First-principles data

Calculations on the (101̄2) facet of Hf₃C₂N [P3̄m1, trigonal] with RPBE yield an adsorption energy of H by RPBE of 0.03 eV.

Calculations on the (103) facet of TaOsIr intermetallic [Pnma, orthorhombic] with DFT-r2SCAN yield a surface energy of 2.8 J/m².

Calculations on CdSb2O6 [P312] with the study of doping limits (r2SCAN, against HSE06's band edges) yield a n-type doping limit below the conduction-band bottom of -1.17 eV and a p-type doping limit above the valence-band top of 1.90 eV.

With r2SCAN+rVV10, we obtain for In6As2Se5S [Pmm2] a density of 5.20 g/cm³, an energy above competing phases of 28 meV/atom and a cohesive energy of 3.32 eV/atom.

Calculations on PtTe3 [P-3m1] with r2SCAN+rVV10 yield a density of 9.04 g/cm³, a cohesive energy of 3.68 eV/atom and a states at Fermi level of 0.248 per eV per atom.

With r2SCAN+rVV10, we obtain for Mg₂RhCuSb₂ (magnesium rhodium copper antimonide) [I4̄2d, tetragonal] a volume of 20 Å³ per atom.

With DFT-r2SCAN, we obtain for CaTbScO4 [Pnma] a volume of 13 Å³ per atom.

With r2SCAN+rVV10, we obtain for Hg₂CdZnTe₄ (mercury cadmium zinc telluride) [I4̄, tetragonal] a shear modulus of 16 GPa and a Young's modulus of 42 GPa.

Calculations on the (001) facet of InNHF [P2₁, monoclinic] with HSE06, as a correction to r2SCAN+rVV10 (remark: about 1.4 eV more on a face of like energy; a learned potential puts a cut that couldn't be used 0.27 J/m² lower) yield an ionisation energy by HSE06 of 5.86 eV and an electron affinity by HSE06 at the most stable face of 3.38 eV.

With DFT-r2SCAN, we obtain for Mg₂VN₃ (magnesium vanadium nitride) [P1̄, triclinic] a density of 4.04 g/cm³ and a cohesive energy of 4.84 eV/atom.

Calculations on Ba₂La₅As₃S₄ [R3m, rhombohedral] with DFT-r2SCAN yield a shear modulus of 38 GPa and a Young's modulus of 95 GPa.

With G0W0 from r2SCAN, we obtain for Si₃C₅ [I4̄2m, tetragonal] (start: r²SCAN) a least direct gap by G0W0 from r2SCAN of 2.43 eV and an excess of the least direct gap over the band gap by G0W0 from r2SCAN of 0.00 eV.

Calculations on the (211) facet of CsSnI₃ (cesium tin iodide) [P4/mbm, tetragonal] with r2SCAN+rVV10 yield a surface energy of 0.2 J/m².

Calculations on Ta₁₄O₁₇ (tantalum oxide) [I4/mmm, tetragonal] with DFT-r2SCAN yield a shear modulus of 80 GPa and a Young's modulus of 208 GPa.

With DFT-r2SCAN, we obtain for TiTaMo intermetallic [Cm, monoclinic] a formation energy of -0.1 eV per atom.

With DFT-r2SCAN, we obtain for UFe2SiC [Cmcm] a density of 9.50 g/cm³, an energy above competing phases of -16 meV/atom, a cohesive energy of 5.72 eV/atom and a states at Fermi level of 0.66 per eV per atom.

Calculations on SrNb₂Se₄ (strontium niobium selenide) [P2₁2₁2₁, orthorhombic] with r2SCAN+rVV10 yield a bulk modulus of 70 GPa.

With DFT-r2SCAN, we obtain for Pd₆B (palladium boride) [Fddd, orthorhombic] a density of 11.00 g/cm³, an energy above competing phases of -4 meV/atom, a cohesive energy of 4.60 eV/atom and a states at Fermi level of 0.53 per eV per atom.

Calculations on Sr3Hf2O7 [Cmc21] with DFT-r2SCAN yield a volume of 15 Å³ per atom.

Calculations on Na₂HfGeO₅ [P2₁2₁2₁, orthorhombic] with r2SCAN+rVV10 yield a formation energy of -2.6 eV per atom.

Calculations on the (0001) facet of LaRh intermetallic [P6₃/mmc, hexagonal] with DFT-r2SCAN yield a work function of 2.9 eV.

With DFT-r2SCAN, we obtain for DyFeSi (dysprosium iron silicide) [P4/nmm, tetragonal] a volume of 18 Å³ per atom.

With DFT-r2SCAN, we obtain for Ni₃In₂Sb (nickel indium antimonide) [P6̄m2, hexagonal] a bulk modulus of 122 GPa.

With a Pourbaix diagram (r2SCAN, with tabulated energies of ions and oxides), we obtain for Li₂Cu₂Mg₂PH₄Cl₉ [P1, triclinic] (pH: 7) a driving force to decompose in water at pH 7 and 1.23 V of 1.21 eV per atom, a share of its atoms other than O and H that dissolve or leave as gas at pH 7 and 1.23 V of 88 % and a volume of the solids with oxygen that it turns into at pH 7 and 1.23 V, over its own of 0.1.

Calculations on Zr₁₅WN₁₆ (zirconium tungsten nitride) [P3̄m1, trigonal] with DFT-r2SCAN yield a magnetic moment of 0.0 μB per atom.

With DFT-r2SCAN, we obtain for CsNa₂ intermetallic [Fd3̄m, cubic] a density of 1.67 g/cm³, an energy above competing phases of 9 meV/atom, a cohesive energy of 0.94 eV/atom and a states at Fermi level of 0.55 per eV per atom.

With DFT-r2SCAN, we obtain for a neutral oxygen vacancy (VO) in Ag₃PbZn₂O₆ (silver lead zinc oxide) [C2/m, monoclinic] (O-rich regime) a formation energy of 1.2 eV.

As measured, GeO2 (amorphous) has a bulk modulus of 24 GPa (adiabatic). With DFT-r2SCAN, we obtain for GeO₂ [Cm, monoclinic] a bulk modulus of 184 GPa.

Calculations on VFe intermetallic [Pm3̄m, cubic] with DFT-r2SCAN yield a formation energy of -0.1 eV per atom.

Calculations on Ga₃RhO₆ (gallium rhodium oxide) [P2₁/c, monoclinic] with DFT-HSE06 yield a theoretical least direct gap of 3.37 eV.

With DFT-r2SCAN, we obtain for the (120) facet of Zn₄PS₂Br [Pmn2₁, orthorhombic] a surface energy of 0.4 J/m².

With r2SCAN+U+rVV10, we obtain for Ni₃(Se₂O₇)(SeO₄)₂ [Cmcm, orthorhombic] a bulk modulus of 64 GPa.